Calculated properties

[r²SCAN] Ti2Ni2GaSb (I-42d), at 300 K: frequency at 50% cumulative lattice thermal conductivity for 100 nm grains = 91 cm-1, frequency at 90% cumulative lattice thermal conductivity for 100 nm grains = 162 cm-1
[r²SCAN+SOC] PdV2O6 (C2/c) (remark: The undoped crystal's own electrons and holes change the coefficient by 10 μV/K or more up to 10¹⁸ per cm³ at 600 K and up to 10¹⁹ at 900 K, and the second set's often at heavier doping and lower temperature too. Those values hang on the gap, and on giving electrons and holes the same relaxation time. r2SCAN usually makes a gap too narrow. HSE06 gives these bands a gap of 1.99 eV): intrinsic σ/τ at 600 K = 0.0031 ×10¹⁸ per Ω m s, intrinsic σ/τ at 900 K = 0.064 ×10¹⁸ per Ω m s
[r²SCAN+U] VOF (P21), at 600 K: force from third-order IFCs as % of that from second-order IFCs at classical thermal displacements = 22, percentage share of four-phonon interactions in the scattering of heat-conducting phonons = 8, off-diagonal contribution to lattice thermal conductivity in percent = 14
[r²SCAN+SOC] NdSeF (P4/nmm, tetragonal): 600 K thermoelectric power (TEP) without doping = -174 uV/K, 900 K thermoelectric power (TEP) without doping = -197 uV/K
[r²SCAN and HSE06] Gd2Ge2O7 (C2/m, monoclinic): high-frequency dielectric constant = 3.21, ionic permittivity = 10.6, optical refractive index = 1.79, n_max − n_min = 0.053, sub-gap reflectivity R = 0.080, high-frequency polarizability α_∞ = 16.2 Å³ per formula unit [experiment: Gd2Ge2O7 (phase not stated): refractive index = 1.922]
[r²SCAN] spinel CuIr2S4: zero-point volume expansion = 0.46 % of volume, volume V at T = 300 K = 17.25 Å^3/atom, density ρ at T = 300 K = 7.92 g/cc, B_static = 124 GPa, modulus of hydrostatic compression at a temperature of 0 K = 121 GPa, modulus of hydrostatic compression at a temperature of 300 K = 119 GPa [experiment: volume = 17.05 Å³/atom (295 K, diffraction), density = 7.84 g/cm³ (cuproiridisite)]
[r²SCAN] ZnInPS (R3m), at 600 K: force from third-order IFCs as % of that from second-order IFCs at classical thermal displacements = 27, percentage share of four-phonon interactions in the scattering of heat-conducting phonons = 25, off-diagonal contribution to lattice thermal conductivity in percent = 2
[r²SCAN] La2InO2 (I4/mmm): calculated bandgap energy = 0.19 eV